Calculated properties

| Formula | Symmetry | Case | measured | Method | Remark | Result |
|---|---|---|---|---|---|---|
| HfSn5C6 | No. 157 | - | - | DFT (PBE) | - | density 7.108 g/cm³; mean distance to the nearest neighbour 2.191 Å; lattice constant a 6.241 Å; lattice constant c 5.847 Å; mean distance from Sn to its 4 nearest neighbours 2.207 Å; mean distance from Hf to its 4 nearest neighbours 2.179 Å |
| SnCd2Se2Te | No. 156 | sulfur at the selenium position (SSe) (next to 3 Cd and 3 Sn), 1-in-8 replacement | - | DFT (PBE) | - | density of states within about 0.4 eV of the Fermi level 0.128 states/eV per atom |
| WIrO4 | No. 65 | - | - | SevenNet-l3i5 (machine-learned potential) | without LO-TO splitting | highest zone-center phonon frequency 736 cm⁻¹ |
| SnSSe | No. 12 | two-dimensional crystal, 1-layer-thick film | - | RPBE+D3 | - | ionization potential 6.04 eV |
| HfZrSi2O8 | No. 119 | - | - | mBJ | - | theoretical band gap 5.88 eV |
| (11-20)-oriented MgZnO2 surface | No. 156 | 4.9 Å slab | - | DFT-LDA | - | electron affinity 3.60 eV |
| niobium monophosphide | No. 109 | - | a = 3.334, c = 11.373 Å (single crystal, single-crystal X-ray diffraction) | DFT (PBEsol) | - | lattice constant a 3.319 Å; lattice constant c 11.29 Å |
| In3Al3P4As2 | No. 8 | - | - | DFT (PBEsol) | - | volume 23.6 Å³ per atom |
| GeCSi6 | No. 146 | - | - | GFN1-xTB (tight binding) | - | volume 17.6 Å³ per atom |
| elpasolite (dipotassium sodium aluminum hexafluoride) | - | (110) surface plane, 5.7 Å slab | - | HSE06@PBE | - | electron affinity 1.72 eV |
| Cs3NbO8 | No. 121 | neutral vacant cesium site (VCs) (12-fold site), cell size N_atoms = 48 | - | DFT (PBEsol) | - | net spin moment of the cell 1 μB; largest spin moment on one atom 0.068 μB |
| (100)-oriented orthorhombic magnesium silicon nitride surface | No. 33 | 7.9 Å slab | - | AM05 | - | electron affinity 2.30 eV |
| SnGeO4 | No. 5 | - | - | PBE+D3 | - | volume 18.6 Å³ per atom |
| Li2Ag2SO | No. 71 | - | - | r2SCAN meta-GGA | - | bulk modulus 51 GPa |
| Ru7Ir3 | No. 156 | manganese at the ruthenium position (MnRu) (site 6 of 7), 4.76% Mn-doped | - | PW91 | - | density of states within about 0.4 eV of the Fermi level 0.861 states/eV per atom |
| (010)-oriented FePdNi surface | No. 44 | 7.0 Å slab | - | DFT-LDA | - | net magnetic moment 1.34 μB per atom |